## RuCo$_3$Si$_8$ in R-3m, at 5 GPa
DFT-r2SCAN results
volume: 12.8 Å³/atom

## SnGe3Te4 in C2/m
DFT-r2SCAN results
volume: 28.0 Å³/atom

## magnesia in Fm-3m
r2SCAN+D3(BJ) results
volume: 9.2 Å³/atom
expt.: volume = 9.44 Å³/atom (diffraction)

## VWNbO6 in Cm
DFT-PBE results
volume: 11.8 Å³/atom

## ordered Mg$_{0.4}$Zn$_{0.6}$O in R-3m, -1% uniaxial strain along [11-20]
PET-OMAD-S (machine-learned potential) results
volume: 9.5 Å³/atom

## TiZn$_2$ in P6$_3$/mmc
DFT-PBE results
volume: 15.2 Å³/atom
expt.: volume = 15.19 Å³/atom (diffraction)

## ordered Ba$_2$MgInSi$_{1.5}$Ge$_{0.5}$ in Fmm2, -0.5% uniaxial strain along [001]
DFT-PBEsol results
volume: 29.7 Å³/atom

## MoSTe in Cm, +4.5% uniaxial strain along [001]
PBE+D3(BJ) results
volume: 21.5 Å³/atom